Computed values

Experimentally, unstrained TiSrO3 (Pm-3m) has a volume of 11.91 Å³/atom (diffraction). With rigid-ion Morse (force field), we obtain for tausonite (TiSrO3) (+1.5% equibiaxial strain in (111)) a mean atomic volume of 12.3 Å^3/atom. Calculations on rhombohedral Mn3NiLi2O8 (space group R-3m, No. 166) with DFT-PBE (remark: not the ground state) yield a mean atomic volume of 10.0 Å^3/atom. With PET-OMAD-S (machine-learned potential), we obtain for Ga2AsSb (space group P-4m2) (at 3 GPa) a mean atomic volume of 19.8 Å^3/atom. Measurements on SnNb3 (Pm-3n) at ambient pressure find a volume of 18.33 Å³/atom (diffraction). Calculations on cubic SnNb3 (space group Pm-3m, No. 221) (at a pressure of 3 GPa) with DFT-r2SCAN yield a mean atomic volume of 18.4 Å^3/atom. In the lab, unstrained AlSb (F-43m) shows a volume of 28.86 Å³/atom (diffraction). With WC, we obtain for wurtzite AlSb (space group P63mc, No. 186) (+0.5% equibiaxial strain in (11-20)) a mean atomic volume of 29.8 Å^3/atom. With DFT-PBE, we obtain for orthorhombic Ca3PSb (space group Pmm2, No. 25) a mean atomic volume of 35.0 Å^3/atom. With DFT-PBE, we obtain for tetragonal Zn3Cu2Li3 (space group P4mm, No. 99) a mean atomic volume of 13.8 Å^3/atom. With DFT-PBEsol, we obtain for rhombohedral Mn2RuBa3O9 (space group R3m, No. 160) a mean atomic volume of 12.9 Å^3/atom. In the lab, unstrained ZrOS (P213) shows a volume of 15.40 Å³/atom (diffraction). With SevenNet-l3i5 (machine-learned potential), we obtain for tetragonal ZrOS (space group P4/nmm) (+2% biaxial strain in the (001) plane) a mean atomic volume of 14.3 Å^3/atom. With DFT-PBEsol, we obtain for tetragonal Ni2LuB2C (space group I4/mmm, No. 139) (+1.2% equibiaxial strain in (110)) a mean atomic volume of 10.5 Å^3/atom. Calculations on monoclinic AlGaO3 (space group Cm, No. 8) (+2.25% equibiaxial strain in (001)) with MACE-MPA-0 (machine-learned potential) yield a mean atomic volume of 10.6 Å^3/atom. In experiments on ZnSe (P63mc), the volume is 22.39 Å³/atom (diffraction). With rSCAN, we obtain for hexagonal ZnSe a mean atomic volume of 22.8 Å^3/atom. With PET-OMat-S (machine-learned potential), we obtain for tetragonal Pd2CoRuSi8 (space group P4mm, No. 99) (-3% equibiaxial strain in (001)) a mean atomic volume of 14.8 Å^3/atom. Calculations on GeSi3 (space group Cm) (+1% uniaxial strain along [001]) with Tersoff (force field) yield a mean atomic volume of 22.8 Å^3/atom. Calculations on tetragonal ordered Cd0.5Zn0.5O (space group P4/mmm, No. 123) with DFT (LDA) yield a mean atomic volume of 11.7 Å^3/atom. With DFT-r2SCAN, we obtain for tetragonal CaBe3O4 (space group I-42m, No. 121) a mean atomic volume of 8.7 Å^3/atom. With GFN1-xTB (tight binding), we obtain for rhombohedral Al2In2SbAs3 (space group R3m, No. 160) a mean atomic volume of 25.2 Å^3/atom. Calculations on LaYAl2S6 (space group R32) (-2.4% biaxial strain in the (0001) plane) with CHGNet 0.3.0 (machine-learned potential) yield a mean atomic volume of 20.0 Å^3/atom. Calculations on orthorhombic CuCoNb (space group Imma, No. 74) (under uniaxial strain of +1.2% in the [001] direction) with DFT-r2SCAN yield a mean atomic volume of 13.4 Å^3/atom. Calculations on monoclinic ordered Hf0.5Zr0.5O2 (space group Pc, No. 7) (at a pressure of 1.5 GPa) with DFT-PBE yield a mean atomic volume of 11.8 Å^3/atom. With DFT (LDA), we obtain for orthorhombic NbTiSi2 (space group Pmmm, No. 47) (under uniaxial strain of +3% in the [010] direction) a mean atomic volume of 14.6 Å^3/atom. Calculations on rhombohedral TiCaSc2O6 (space group R3, No. 146) with DFT-PBE yield a mean atomic volume of 12.2 Å^3/atom. Calculations on trigonal ordered GaTe0.75Se0.25 (space group P3m1, No. 156) (under uniaxial strain of +2% in the [0001] direction) with PBE+D3(BJ) yield a mean atomic volume of 29.1 Å^3/atom. With PET-OMAD-S (machine-learned potential), we obtain for tetragonal SiGa (space group I-4m2, No. 119) a mean atomic volume of 16.6 Å^3/atom.